Computed values

| Formula | Space group | System | Theory | Remark | Highest zone-center phonon frequency [cm-1] | observed |
|---|---|---|---|---|---|---|
| zinc blende SiSn | - | - | DFT (r2SCAN) | without LO-TO splitting | 349 | - |
| Mn2PI | R-3m, no. 166 | - | SevenNet-0 (machine-learned potential) | not the ground state; doubtful: it relaxed to a cell whose proportions differ from the given one's by over 8%; without LO-TO splitting | 297 | - |
| 4H-Ge | - | +0.75% biaxial strain in the (0001) plane | CHGNet 0.3.0 (machine-learned potential) | without LO-TO splitting | 185 | unstrained Ge (diamond, Fd-3m): highest zone-centre phonon 300.6 cm⁻¹ (Raman) |
| bixbyite Lu2O3 | - | - | r2SCAN+D3(BJ) | without LO-TO splitting | 621 | highest zone-centre phonon 612 cm⁻¹ (Raman) |
| sphalerite ZnSe | - | -1% uniaxial strain along [111] | DFT (PBEsol) | without LO-TO splitting | 213 | unstrained ZnSe (zinc blende, F-43m): highest zone-centre phonon 205 cm⁻¹ (powder, 300 K, Raman scattering) |
| ZrNF | F-43m, no. 216 | +0.5% uniaxial strain along [001] | DFT (PBEsol) | without LO-TO splitting | 522 | - |
| In4AlSb5 | R3m | - | PET-MAD-S 1.6+D3(BJ) (machine-learned potential) | without LO-TO splitting | 313 | - |
| D019 Ti3Ga | P63/mmc | -1.5% uniaxial strain along [11-20] | DFT (PBEsol) | without LO-TO splitting | 290 | - |
| MoCr3As4 | P2/m, no. 10 | - | MACE-MPA-0 (machine-learned potential) | doubtful: it relaxed to a cell whose proportions differ from the given one's by over 8%; without LO-TO splitting | 258 | - |
| VFe7B4 | Cmm2 | - | PET-OMat-S (machine-learned potential) | without LO-TO splitting | 623 | - |
| GaInTe2 | I4/mcm, no. 140 | +0.8% uniaxial strain along [001] | DFT (PBEsol) | without LO-TO splitting | 218 | - |
| CeRu2Si2 | I4/mmm | -1% biaxial strain in the (001) plane | DFT (PBEsol) | without LO-TO splitting | 403 | - |
| Sn2CaBaO6 | P4/mmm, no. 123 | - | rigid-ion Morse (force field) | without LO-TO splitting | 790 | - |
| B2 MgSc | Pm-3m | -1% uniaxial strain along [110] | DFT (LDA) | without LO-TO splitting | 282 | - |
| Ge3Si3N8 | R3, no. 146 | - | PET-OMAD-S (machine-learned potential) | without LO-TO splitting | 894 | - |
| ZB GaAs | - | - | Tersoff (force field) | without LO-TO splitting | 349 | highest zone-centre phonon 269 cm⁻¹ (far-infrared ellipsometry) |
| Sn3CuAu2 | P63/mmc, no. 194 | - | PET-MAD-S 1.6 (machine-learned potential) | without LO-TO splitting | 205 | - |
| GeSc2S2Te2 | I-4m2, no. 119 | - | SevenNet-0 (machine-learned potential) | without LO-TO splitting | 239 | - |
| Bi2LiRbO6 | R3, no. 146 | - | MACE-MPA-0 (machine-learned potential) | without LO-TO splitting | 608 | - |
| AgW | Pm-3m, no. 221 | at 2 GPa | EAM (force field) | without LO-TO splitting | 195 | - |
| Co2Zr | Fd-3m, no. 227 | - | CHGNet 0.3.0 (machine-learned potential) | without LO-TO splitting | 153 | - |
| PtRuWTi | P4mm, no. 99 | - | PET-OMat-S (machine-learned potential) | without LO-TO splitting | 264 | - |
| Pb3Sn2Se4Te | I4mm, no. 107 | - | PET-MAD-S 1.6 (machine-learned potential) | without LO-TO splitting | 152 | - |
| GeSe2 | - | sheet | PBE+D3 | without LO-TO splitting | 281 | - |